Calculated properties

Mg<sub>2</sub>C<sub>3</sub> (dimagnesium tricarbide) [#58], P = 12 GPa
functional: r²SCAN+rVV10
volume: 11.2 Å³/atom

ordered Mg<sub>0.25</sub>Cd<sub>0.75</sub>Te [#215]
functional: PBEsol
formation energy: -0.49 eV/atom

GaAl4As4Sb [Imm2], +1.5% biaxial strain in the (001) plane
functional: GFN1-xTB (tight binding)
volume: 23.1 Å³/atom

WC-type zirconium monotelluride, -1.5% [1-100] uniaxial strain
functional: v2-sregTM
density of states within about 0.2 eV of the Fermi level: 0.152 states/eV per atom
mean Fermi velocity: 2.765 10⁵ m/s

Mo<sub>3</sub>InC<sub>2</sub> [#194]
functional: HSE06
lowest optical phonon at the zone centre (negative if imaginary): 34.94 cm⁻¹

Sr3TiGeO7 [I4mm]
functional: PBEsol
formation energy: -2.84 eV/atom

CaCuAuSn2 [P1]
functional: HSE06
remark: doubtful: it includes the strain energy of another functional's geometry
energy relative to the P2/c order: 1.474 meV/atom

CsNiF<sub>3</sub> (cesium nickel trifluoride) [#221]
functional: r2SCAN
remark: not the ground state
hole mass (harmonic mean over directions): 3.691 m_e
largest spin moment on one atom: 1.799 μB
expt.: CsNiF3 (P63/mmc): ordered moment 2.26 μB (for Ni, neutron diffraction)

CH<sub>3</sub>F [#14]
functional: LDA
remark: doubtful
hole mass (harmonic mean over directions): 2.720 m_e

AgLi<sub>2</sub>IrH<sub>6</sub> [#164], (0001) biaxial strain, ε = -0.5%
functional: r2SCAN
calculated band gap: 2.21 eV

BaAl<sub>2</sub>ZrO<sub>6</sub> [#14], (001) biaxial strain, ε = +2.4%
functional: rigid-ion Morse (force field)
volume: 13.6 Å³/atom

RaN<sub>2</sub> [#15], (010) biaxial strain, ε = -0.75%
functional: PBEsol
volume: 19.2 Å³/atom

Pt7Ni4 [P-1]
functional: PET-OMat-S (machine-learned potential)
lowest optical phonon at the zone centre (negative if imaginary): 64.32 cm⁻¹

NbMo2S3Se3 [P3m1], +1% uniaxial strain along [1-100], other dimensions held
functional: r²SCAN-L
density of states within about 0.2 eV of the Fermi level: 0.327 states/eV per atom

PdAgBr6 [C2/m], +1% biaxial strain in the (001) plane
functional: r²SCAN+D3(BJ)
longest distance from Pd to its first shell of neighbours: 2.513 Å
strain normal to the (001) plane: -0.411 %

TiInF<sub>6</sub> [#166]
functional: HSE06
net magnetic moment: 0.12 μB/atom

Al<sub>2</sub>Te<sub>3</sub> (aluminium telluride) [#109]
functional: DD-r²SCANH
calculated band gap: 2.84 eV
expt.: Al2Te3 (phase not stated): band gap 2.4 eV

Ge3ZrO8 [P-42m]
functional: HSE06
remark: doubtful: it includes the strain energy of another functional's geometry
formation energy: -1.96 eV/atom

CePtSi [#194]
functional: r2SCAN
elastic constant C44: 41.32 GPa
Poisson's ratio (Hill average): 0.347
longitudinal speed of sound in a polycrystal: 4.258 km/s
transverse speed of sound in a polycrystal: 2.060 km/s
elastic Debye temperature: 251.8 K

Y<sub>2</sub>S<sub>2</sub>Te [#164]
functional: HSE06
mean electron effective mass: 0.58 m_e

ordered GeSe<sub>0.5</sub>Te<sub>0.5</sub>, 2D form, uniaxially strained by +1.5% along a shortest lattice vector
functional: GW (G₀W₀@r²SCAN)
calculated band gap: 1.01 eV

Bi2Sb2Se3Te3 [Imm2]
functional: OFR2
density of states within about 0.2 eV of the Fermi level: 0.598 states/eV per atom

ordered Ga<sub>0.25</sub>Al<sub>0.75</sub>P<sub>0.75</sub>Sb<sub>0.25</sub> [#160]
functional: HSE06
transverse speed of sound in a polycrystal: 3.696 km/s
elastic Debye temperature: 433.1 K

FeB-type hafnium monosilicide
functional: PBEsol
density of states within about 0.4 eV of the Fermi level: 0.265 states/eV per atom